Computed values

C15 Au2Pb; PET-MAD-S 1.6 (machine-learned potential); volume 21.8 Å³ per atom; vs observed: volume 20.75 Å³/atom (diffraction)
zincblende zinc sulfide in F-43m; r2SCAN meta-GGA; volume 19.4 Å³ per atom; vs observed: volume 19.84 Å³/atom (diffraction)